Simulation summary

crystal & symmetry & case & method & result & experimental value \\
\hline
CsAgTe & P2₁3 & - & r2SCAN+rVV10 & formation energy -0.74 eV/atom & - \\
Nb₄Te₂O₁₃(TeO₃) & P2₁ & - & r2SCAN+D4 & cell volume per atom 13.8 Å³/atom & - \\
PtUO4 & Immm & temperature: 600, doping: 20 & r2SCAN & thermoelectric power factor (PF) along the most favorable axis divided by that of an untextured polycrystal, for holes 1.85 & - \\
Li₂Hg₂AlP₃ & Imm2 & - & r2SCAN & effective hole mass m_h* along the direction of largest mass 1.96 m_0; energy separation between the highest and second-highest valence bands at the VBM k-point 0.18 eV; smallest splitting between the lowest and next conduction bands near the conduction band minimum 1.26 eV; minimum VB1–VB2 splitting over states near the VBM 0.11 eV; max(⟨m_e*⟩, ⟨m_h*⟩) 0.29 m_0 & - \\
NaTl(IO₃)₂ & R3 & - & r2SCANh & net magnetic moment μ 0.00 μB per atom & - \\
Nd₂Ti₂O₅S₂ & I4/mmm & - & r2SCAN & ρ 5.09 g/cm³; decomposition energy ΔE_d (compound minus competing phases) -27 meV/atom & - \\
Mn₃As₂ & P2₁/m & - & r2SCAN+rVV10 & net magnetic moment μ 0.00 μB per atom & Mn3As2 (C2/m): saturation moment per atom 0.1938 μB (magnetometry) \\
BaGe₂ & P6/mmm & - & r2SCAN & ρ 5.52 g/cm³; decomposition energy ΔE_d (compound minus competing phases) 93 meV/atom; E_coh per atom 3.80 eV/atom; density of states at the Fermi level 0.44 per eV per atom & BaGe2 (orthorhombic BaSi2 type, Pnma): density 5.14 g/cm³ \\
AgAl & P4/nmm & - & r2SCAN & ρ 6.78 g/cm³; E_coh per atom 3.23 eV/atom; density of states at the Fermi level 0.349 per eV per atom & - \\
RbAuH₂ & R3̄m & - & r2SCAN & formation energy -0.27 eV/atom & - \\
ThTe & P6₃/mmc & - & r2SCAN & ρ 9.43 g/cm³; E_coh per atom 5.27 eV/atom; density of states at the Fermi level 0.878 per eV per atom & ThTe (CsCl type, Pm-3m): density 10.63 g/cm³ (X-ray density) \\
AgBiTe2 & Fdd2 & - & r2SCAN+D4 & ρ 7.87 g/cm³; decomposition energy ΔE_d (compound minus competing phases) 68 meV/atom & AgBiTe2 (phase not stated): density 8.14 g/cm³ (X-ray density) \\
spinel HgAl₂S₄ & - & - & HSE06 & formation energy -0.96 eV/atom & - \\
phase III KNO₃ & - & - & r2SCAN & formation energy -1.06 eV/atom & KNO3 (niter, Pnma): formation enthalpy -117.76 kcal/mol (298 K) \\
LiPtCu6 & P4/mmm & - & phonons alone in r2SCAN, at 300 K & electron mean free path λ at room temperature (r2SCAN) 30.3 nm & - \\
BiInBr₆ & R3̄ & - & r2SCAN+rVV10 & effective hole mass m_h* along the direction of largest mass 2.36 m_0; energy separation between the highest and second-highest valence bands at the VBM k-point 0.15 eV; smallest splitting between the lowest and next conduction bands near the conduction band minimum 1.30 eV; minimum VB1–VB2 splitting over states near the VBM 0.02 eV; max(⟨m_e*⟩, ⟨m_h*⟩) 2.27 m_0; average effective mass m* of the heavier charge carrier relative to that of the lighter one 2.09 & - \\